A neutral indium vacancy (V(In)) (next to 3 As and 1 P) in In5Ga3P3As5 (#25) (32-atom cell, from the pure elements) was studied in r²SCAN+rVV10, where its energy of formation equals 3.83 eV. Hf5Zn (#123) was studied in MACE-MPA-0 (machine-learned potential), where its bulk elastic modulus equals 113 GPa. A neutral sulfur-on-phosphorus antisite defect (S(P)) in Cs2NiP2S6 (#14) (44-atom cell, from the pure elements) was studied in r2SCAN, where its energy of formation equals 3.14 eV. Fe5Co2Rh (#139) was studied in LDA, where its net spin moment equals 2.20 μ_B/atom. Within PBEsol, Li2RhAl (#216) is found to have a computed Eg of 0.00 eV. A (100)-oriented film of KMnF3 (about 9 Å thick, with Cl for the outermost F) was studied in HSE12, where its conduction band minimum below the vacuum level equals 2.71 eV. Y2PtTe (R3m) was studied in PET-OMAD-S (machine-learned potential), where its C44 equals 43.25 GPa, its isotropic Poisson ratio (VRH) equals 0.304, its polycrystalline longitudinal sound velocity equals 3.754 km s⁻¹, its aggregate shear-wave velocity VS equals 1.992 km s⁻¹ and its θD from the mean sound velocity equals 223.2 K. Within PET-OMat-S (machine-learned potential), an indium substitutional on magnesium (In(Mg)) in MgLa2Cu4Si3 (#115) (1 in 4) is found to have a substitution energy of -0.06 eV. AuSnSb2 (#65) was studied in r2SCAN, where its volume per atom equals 25.8 Å^3/atom. Fe6GeSi (#123) was studied in r2SCAN, where its cell parameter a equals 3.634 Å and its unit-cell parameter c equals 7.251 Å. Within optB88-vdW, the (11-20) surface of Cs4ZnAs2 (R-3m) (9.2 Å film) is found to have an ionisation energy of 1.95 eV. A copper substitutional on rhodium (Cu(Rh)) in Nb2Mn3Rh (#194) (1 in 6) was studied in r2SCAN, where its cell parameter a equals 4.743 Å, its unit-cell parameter c equals 8.266 Å, its average bond length at the dopant site (12 nearest neighbors) equals 2.638 Å and its relative variation of the volume per atom equals -0.590 %. Within PBEsol, a neutral aluminum-on-gallium antisite defect (Al(Ga)) in Au3GaAl2 (#11) (24-atom cell) is found to have a DOS within ~0.4 eV of EF of 0.269 states/eV per atom. Cd3Zn2SeTe4 (#8) was studied in MACE-MPA-0 (machine-learned potential), where its volume per atom equals 32.6 Å^3/atom. Within HSE06, the (110) surface of RhCo2Ni2Al5 (P4/mmm) (4.0 Å film) (remark: doubtful) is found to have a net spin moment of 0.29 μ_B/atom. Experiment gives undoped AgAlSe2 (I-42d) a band gap of 2.55 eV. Within HSE06, a neutral selenium-on-aluminum antisite defect (Se(Al)) in AgAlSe2 (#166) (28-atom cell) is found to have a computed widest gap in the density of states around EF of 1.290 eV and a computed occupied-unoccupied gap of 0.000 eV. The (110) surface plane of SrAuAs (#109) (6.2 Å film) was studied in HSE03 (remark: doubtful: it includes the strain energy of another functional's geometry), where its surface formation energy equals 0.56 J m⁻². A neutral silicon vacancy (V(Si)) (site 2 of 2) in ZrTiPt2Si2 (#115) (48-atom cell, from the pure elements) was studied in PBEsol, where its energy of formation equals 4.15 eV. An iron substitutional on cobalt (Fe(Co)) in ScRh2CoC (#123) (1 in 6) was studied in HSE06, where its DOS within ~0.4 eV of EF equals 0.254 states/eV per atom, its spin polarization P close to the Fermi level equals -28.32 %, its total spin moment ms of the cell equals 5.303 Bohr magnetons and its max. atomic spin moment ms equals 2.316 Bohr magnetons. A neutral aluminum-on-gallium antisite defect (Al(Ga)) in Sc2GaAl2N5 (#166) (40-atom cell) was studied in TASK, where its computed widest gap in the density of states around EF equals 1.963 eV and its computed occupied-unoccupied gap equals 1.963 eV. Ta2Se (P4/nmm) was studied in optB88-vdW, where its DOS within ~0.4 eV of EF equals 0.614 states/eV per atom. Within r2SCAN, a neutral scandium vacancy (V(Sc)) in Sc2IrCo3 (#166) (24-atom cell) is found to have a mean outward relaxation of the nearest neighbours around the defect of -0.050 Å and a largest atomic shift in the host crystal of 0.277 Å. Within r²SCAN+SOC, Y3Ag3Al7Ge (#8) (close pair) (remark: doubtful: it includes the strain energy of another functional's geometry) is found to have a pair binding energy (negative = bound) of 0.063 eV. Within HSE06, a neutral Hg vacancy (site 2 of 3) in Cd2Hg3ZnSe6 (P3m1) (36-atom cell, from the pure elements) (remark: doubtful: it includes the strain energy of another functional's geometry) is found to have an energy of formation of 2.92 eV.